crystal	space group	system	functional	remark	result	observed
ordered Si₀.₅Ge₂.₅N₄	I4̄, tetragonal	neutral Ge vacancy (site 1 of 2), 28-atom cell	DFT-HSE06	-	computed E_LUMO − E_HOMO 1.468 eV; total spin magnetic moment of the cell 4 Bohr magnetons; largest local magnetic moment (spin contribution) 0.574 Bohr magnetons	-
GeSe (germanium monoselenide)	-	P dopant on a Se site in a sheet, 1 in 18	DFT-PBE	-	a-axis length 3.927 Å; b 4.207 Å; thickness d from the bottommost to the topmost atom 2.742 Å; average bond length at the dopant site (3 nearest neighbors) 2.471 Å; per-atom area change ΔA/A0 -2.151 %	-
4H-SiC	P63mc	-	DFT (LDA)	-	V/N 10 Å3/atom	SiC (R3m): volume 10.33 Å³/atom (diffraction)
ordered In₀.₅Al₀.₅As₀.₃₇₅Sb₀.₆₂₅	Cm, monoclinic	neutral In-on-Sb antisite (site 3 of 5), 48-atom cell	r²SCAN+D4	doubtful: the moment doesn't fit the electron count, so bands are partly filled on this k-mesh	total spin magnetic moment of the cell 1.111 Bohr magnetons; largest local magnetic moment (spin contribution) 0.088 Bohr magnetons	-
B2 TiRu(110) slab	-	10.8 Å film	DFT-PBEsol	-	DOS within ~0.2 eV of EF 0.677 states/eV per atom	-
CuNi(110) slab	C2/m, monoclinic	7.1 Å film	WC	-	DOS within ~0.2 eV of EF 1.212 states/eV per atom; spin polarization ratio near the Fermi energy -68.50 %; largest local magnetic moment (spin contribution) 0.573 Bohr magnetons	-
rhombohedral Bi	R-3m	(11-20) surface, 6.9 Å film	WC	-	computed smallest direct gap 0.335 eV	bulk Bi (R-3m): smallest direct gap 0.01 eV (semimetal, gap at L point, approximate)
RbAu	Pm-3m	(110) surface, 14.8 Å film	RPBE	-	ionization potential 3.4 eV	-
SnNbS₄	P2/m, monoclinic	neutral native Sn interstitial, 24-atom cell	DFT-PBE	-	DOS within ~0.4 eV of EF 0.334 states/eV per atom	-
Ti2NbAl3	P-3m1	(10-10) surface, 3.9 Å film	DFT-PBEsol	-	surface energy σ 2.1 J/m^2	-
BaCoFeAs2	I-4m2	(100) surface, 5.8 Å film	DFT-PBEsol	doubtful	computed bandgap 0.0 eV	-
Ge₄H	-	two-dimensional (2D) nanosheet	DFT-r2SCAN	-	electron affinity χ 4.2 eV	-
BiSbSe₂Te	-	P dopant on a Te site in a sheet, 1 in 7	DFT-r2SCAN	-	a-axis length 4.166 Å; thickness d from the bottommost to the topmost atom 7.359 Å; average bond length at the dopant site (6 nearest neighbors) 3.084 Å; per-atom area change ΔA/A0 -1.039 %	-
Ge₃BrI₅	P3m1, trigonal	-	rVV10	-	a-axis length 4.256 Å; lattice parameter c 20.38 Å	-
rhombohedral Sb	R-3m	-	PBE+D4	-	DOS within ~0.4 eV of EF 0.215 states/eV per atom	-
InScO₃	R32, rhombohedral	-	DFT-r2SCAN	-	E_form -2.8 eV atom⁻¹	-
MoWC	P2₁2₁2, orthorhombic	neutral C vacancy (next to 4 Mo and 2 W), 24-atom cell, from the pure elements	DFT-r2SCAN	-	defect formation enthalpy ΔHf 0.9 eV	-
ordered Ge₀.₅Si₀.₅O₂	Pmn2₁, orthorhombic	-	HSE06@PBE	-	computed bandgap 4.9 eV	-
AlInO₃(101̄0) slab	P6₃/mmc, hexagonal	8.5 Å film	PBE0@PBE	-	electron affinity χ 3.6 eV	-
KNbCl6	P21	-	PBE0	-	computed maximum bandgap in the neighbourhood of the Fermi energy 4.111 eV; computed E_LUMO − E_HOMO 4.111 eV	-
antifluorite sodium sulphide	-	-	MACE-MPA-0 (machine-learned potential)	-	V/N 24 Å3/atom	volume 23.39 Å³/atom (diffraction)
ordered Mg₀.₅Cd₀.₅GeAs₂	I4̄, tetragonal	-	PBE0	doubtful: it includes the strain energy of another functional's geometry	excess enthalpy over a mechanical mixture of I4̄2d CdGeAs₂ and I4̄2d MgGeAs₂ -4.230 meV atom⁻¹	-
TiTaRu2	P4/mmm	(110) surface, 8.7 Å film	DFT (LDA)	doubtful	DOS within ~0.2 eV of EF 0.760 states/eV per atom	-
ordered Hf₀.₂₅Ti₀.₇₅Si₂	C222, orthorhombic	neutral Ti-on-Si antisite (next to 2 Hf, 9 Si and 3 Ti), 36-atom cell, from the pure elements	DFT-PBEsol	-	defect formation enthalpy ΔHf 1.4 eV	-
NiPdGe(100) slab	P4/nmm, tetragonal	5.5 Å film	RPBE	-	electron work function 4.3 eV	-
SrTiO₃ (STO)	Pm, monoclinic	Ni dopant on a Ti site, 1 in 6	DFT-r2SCAN	doubtful: it includes the strain energy of another functional's geometry	substitution energy 8.2 eV	-
SnO (stannous oxide)	Pmn2₁, orthorhombic	-	SCAN	-	effective mass of electrons 0.33 mₑ	-
Cu₃LiNa₂Cl₆	P31m, trigonal	-	DFT-PBE	-	incompressibility 29 GPa	-
ordered PtSi₀.₂₅Ge₀.₇₅	Pm, monoclinic	-	MACE-MPA-0 (machine-learned potential)	-	Hill shear modulus 48.23 GPa; VRH Young's modulus 131.1 GPa; highest Γ-point phonon frequency of the simulation cell 338.3 1/cm; excess enthalpy over a mechanical mixture of Pnma PtSi and Pnma PtGe 4.562 meV atom⁻¹	-
Mo₃SeS₅	-	two-dimensional (2D) nanosheet	DFT-PBE	doubtful: the cell and its end members may not have kept one structure	mixing energy relative to isostructural MoS₂ and MoSe₂ sheets 0.070 meV atom⁻¹	-
ordered Sn₀.₅Ge₀.₂₅Si₀.₂₅	-	slab cut parallel to the (010) plane, about 8 Å thick (on the ordered crystal's own axes), with As for the outermost Ge	DFT (LDA)	doubtful	DOS within ~0.2 eV of EF 0.512 states/eV per atom	-
Al2CTe	R3m	(11-20) surface, 5.4 Å film	HSEsol	-	ionization potential 4.8 eV	-